At the r2SCAN+rVV10 level, InAuS (space group Pma2) (remark: doubtful: it relaxed to a cell whose proportions differ from the given one's by over 8%) shows a volume of 25 Å³ per atom.
According to DFT-PBEsol, rock-salt VN (space group Fm-3m) has a volume of 9 Å³ per atom. When VN (Fm-3m) is measured, the volume is 8.79 Å³/atom (diffraction).
At the WC level, ZnTe shows a volume of 29 Å³ per atom. Experimentally, it has a volume of 28.08 Å³/atom (diffraction).
According to DFT-PBEsol, SnZr<sub>2</sub>CGe<sub>2</sub> (space group I-4m2) has a volume of 23 Å³ per atom.
At the PET-OMAD-S (machine-learned potential) level, norsethite BaMgC<sub>2</sub>O<sub>6</sub> (space group R-3m) (+0.75% biaxial strain in the (10-10) plane) shows a volume of 12 Å³ per atom. In experiments on unstrained BaMgC2O6 (R-3m), the volume is 12.21 Å³/atom (diffraction).
According to revPBE, TaZn<sub>2</sub> (space group Fd-3m) has a volume of 15 Å³ per atom.
At the DFT (r2SCAN) level, Al<sub>2</sub>PAs (space group R3m) shows a volume of 22 Å³ per atom.
According to PET-OMAD-S (machine-learned potential), Cu<sub>2</sub>PbGeSe<sub>4</sub> (space group I-4) (-1.5% biaxial strain in the (001) plane) has a volume of 24 Å³ per atom.
At the DFT-PBEsol level, Hf<sub>3</sub>CN<sub>2</sub> (space group P2/m) (+2% biaxial strain in the (100) plane) shows a volume of 12 Å³ per atom.
According to DFT (r2SCAN), WSiC2 (space group P63mc) has a volume of 12 Å³ per atom.
At the DFT (LDA) level, AlB<sub>2</sub>P<sub>3</sub> (space group Fmm2) shows a volume of 18 Å³ per atom.
According to DFT-PBE, SiIn (space group Pm-3m) has a volume of 21 Å³ per atom.
According to DFT-PBE, Ga<sub>2</sub>AlAs<sub>3</sub> (space group C222<sub>1</sub>) has a volume of 24 Å³ per atom.
At the DFT-PBE level, B2 AlPd (-0.8% uniaxial strain along [110]) shows a volume of 15 Å³ per atom.
At the PET-OMat-S (machine-learned potential) level, CaGa<sub>2</sub>H<sub>2</sub> (space group P-3m1) shows a volume of 14 Å³ per atom.
According to PBEsol+D3(BJ), Zn2PCl (space group P3m1) (+3% biaxial strain in the (0001) plane) has a volume of 21 Å³ per atom.
At the DFT (r2SCAN) level, MgZnSi4O10 (space group Amm2) shows a volume of 10 Å³ per atom.
At the DFT-PBE level, Li<sub>4</sub>NH (space group I4<sub>1</sub>/a) shows a volume of 10 Å³ per atom. When it is measured, the volume is 9.79 Å³/atom (293 K, diffraction).
At the rigid-ion Morse (force field) level, spinel Mg<sub>2</sub>GeO<sub>4</sub> (-1% biaxial strain in the (110) plane) shows a volume of 10 Å³ per atom. In the lab, unstrained Mg2GeO4 (Fd-3m) shows a volume of 10.01 Å³/atom (diffraction).
At the DFT-PBEsol level, MoB<sub>2</sub> (space group P6<sub>3</sub>/mmc) (at 16 GPa) shows a volume of 9 Å³ per atom. Experiment gives MoB2 (P6/mmm) at ambient pressure a volume of 8.36 Å³/atom (diffraction).
According to PET-OMat-S (machine-learned potential), H<sub>2</sub>MnFeO<sub>4</sub> (space group Pmc2<sub>1</sub>) (-0.5% uniaxial strain along [010]) has a volume of 9 Å³ per atom.
At the DFT-PBE level, LiNbO3-type FeTiO<sub>3</sub> shows a volume of 10 Å³ per atom. Measurements on FeTiO3 (R-3) find a volume of 10.53 Å³/atom (diffraction).
According to GFN1-xTB (tight binding), Mo<sub>6</sub>SbSe<sub>8</sub> (space group R-3) has a volume of 21 Å³ per atom.
According to DFT (r2SCAN), ScInAl<sub>2</sub>O<sub>6</sub> (space group P-3m1) has a volume of 11 Å³ per atom.